## wurtzite ZnS (P63mc), at 2.5 GPa
r2SCAN results
average electron effective mass: 0.20 mₑ
observed: ZnS (P63mc) at ambient pressure: electron mass 0.28 m_e (experimental value quoted from Madelung's 1992 compilation)

## PbNb2O6 (P-31m)
PBEsol results
average electron effective mass: 0.99 mₑ

## Al2PSb (P-4m2), at 4 GPa
PBE results
remark: doubtful
average electron effective mass: 0.26 mₑ

## akimotoite (MgSiO3) (R-3), at 3 GPa
BLYP results
average electron effective mass: 0.40 mₑ

## GaAlN2 (R3m)
PBEsol results
average electron effective mass: 0.22 mₑ

## sinoite (Si2N2O)
mBJ results
average electron effective mass: 0.48 mₑ

## Al2AsSb (P-4m2), at 2 GPa
r2SCAN results
average electron effective mass: 0.21 mₑ

## RbLiSe (P4/nmm), on the lattice of RbLiS
PBEsol results
average electron effective mass: 0.26 mₑ

## cubic BN, -2% biaxial strain in the (111) plane
LDA results
average electron effective mass: 0.38 mₑ

## rocksalt BaTe, -0.75% uniaxial strain along [110]
PBE+D3(BJ) results
remark: doubtful
average electron effective mass: 0.37 mₑ

## TiSiC2 (R3m)
PBE results
average electron effective mass: 0.82 mₑ

## c-BP, at 10 GPa
GFN1-xTB (tight binding) results
average electron effective mass: 0.51 mₑ
observed: BP (zincblende, F-43m) at ambient pressure: electron mass 0.67 m_e (300 K)

## defect chalcopyrite CdGa2Se4 (I-4), on the lattice of CdAl2Se4
PBEsol+D3 results
average electron effective mass: 0.13 mₑ
observed: unstrained CdGa2Se4 (I-4): electron mass 0.14 m_e (single crystal, 13 K, analysis of measured exciton spectra)

## Cu4I3Br (P-43m)
GFN1-xTB (tight binding) results
average electron effective mass: 0.20 mₑ

## cubic BAs (F-43m), at 12 GPa
PBE+D3(BJ) results
average electron effective mass: 0.29 mₑ

## MgZn2S2Te (P3m1), on the lattice of CdZn2S2Te
PBEsol results
average electron effective mass: 0.14 mₑ

## CsAu3Te2 (P-3m1)
r2SCAN results
average electron effective mass: 0.31 mₑ

## InScN2 (R3m)
PBE results
average electron effective mass: 0.20 mₑ

## Sc3AlN4 (I4/mmm), +1% biaxial strain in the (001) plane
LDA results
remark: doubtful: the gap is so narrow that the bands may be inverted
average electron effective mass: 0.20 mₑ

## rutile MgF2 (P4_2/mnm), at 4 GPa
PBE+D3(BJ) results
average electron effective mass: 0.53 mₑ

## rocksalt BaS (Fm-3m), +1% biaxial strain in the (001) plane, other dimensions held
PW91 results
remark: doubtful
average electron effective mass: 0.46 mₑ

## CdTe, -2% uniaxial strain along [111]
PBEsol results
average electron effective mass: 0.06 mₑ
observed: unstrained CdTe (zincblende, F-43m): electron mass 0.096 m_e (298 K)

## MgGeN2 (R-3m), +3% biaxial strain in the (0001) plane, other dimensions held
PBEsol results
average electron effective mass: 0.40 mₑ

## K2PdBr4 (P4/mmm), +3% uniaxial strain along [001], other dimensions held
WC results
average electron effective mass: 0.79 mₑ